First-principles data

[HSE06] Cd2MnO3 [P63mc] (remark: not the ground state): cell volume per atom = 15.4 Å³ per atom
[AM05] AgSi3Sr [I4mm]: cell volume per atom = 19.4 Å³ per atom
[r2SCAN] AlB2GaN4 [Amm2], under biaxial strain of -2.25% in the (001) plane: cell volume per atom = 8.0 Å³ per atom
[r2SCAN+SOC] AlBaGa2Zn [I-4m2], uniaxial strain ∥ [001]: +1%: cell volume per atom = 22.2 Å³ per atom
[MS-PBEl] ordered In0.5Al0.5P [I-42d], under biaxial strain of +1.5% in the (001) plane: cell volume per atom = 23.6 Å³ per atom
[LDA] MgPbSe3Sn [Imm2]: cell volume per atom = 24.5 Å³ per atom
[MS2] IrRu2 [I4/mmm]: cell volume per atom = 13.6 Å³ per atom
[rVV10] Br2H3ITe3Th3 [Cm]: cell volume per atom = 27.6 Å³ per atom
[PBEsol] Ge3SeTe2 [C2/c]: cell volume per atom = 24.3 Å³ per atom
[vdW-DF-cx] Ba2CaCdSr [P4/mmm]: cell volume per atom = 48.7 Å³ per atom
[BEEF-vdW] YS2 [C2/m]: cell volume per atom = 23.3 Å³ per atom
[r2SCAN] ordered Ge0.8Si0.2 [C2/m]: cell volume per atom = 22.2 Å³ per atom
[PBEsol] Hg2B [P-3m1]: cell volume per atom = 17.6 Å³ per atom
[PET-MAD-S 1.6+D3(BJ) (machine-learned potential)] AgCuGa2Se4 [I-42m]: cell volume per atom = 22.9 Å³ per atom
[PET-OMat-S (machine-learned potential)] ordered Al0.125Ga0.875N [P3m1]: cell volume per atom = 11.6 Å³ per atom
[HISS] CuW5 [Cmmm]: cell volume per atom = 15.3 Å³ per atom
[SevenNet-l3i5 (machine-learned potential)] V2Ru2Pt3Au [Fmmm]: cell volume per atom = 14.8 Å³ per atom
[r2SCAN] ordered MgS0.25Se0.75 [Pmmm]: cell volume per atom = 19.8 Å³ per atom
[r2SCAN] AlC2V [P3m1]: cell volume per atom = 10.9 Å³ per atom
[HSE06] Li2MnSe4Sn [I-4], under biaxial strain of +1.5% in the (001) plane: cell volume per atom = 26.0 Å³ per atom
[r2SCAN] alpha-quartz germanium dioxide [P3121], under biaxial strain of -3% in the (0001) plane: cell volume per atom = 13.0 Å³ per atom [measured: unstrained GeO2 (P3221): volume 13.53 Å³/atom (diffraction)]
[HSE06] MgMnSi [P4/nmm] (remark: doubtful): cell volume per atom = 17.9 Å³ per atom
[r2SCAN-L] GeMgO8P2 [C2/m], uniaxial strain ∥ [001]: -1%: cell volume per atom = 10.4 Å³ per atom
[LDA] ordered Sn0.6Ge0.4S2 [P-3m1]: cell volume per atom = 20.5 Å³ per atom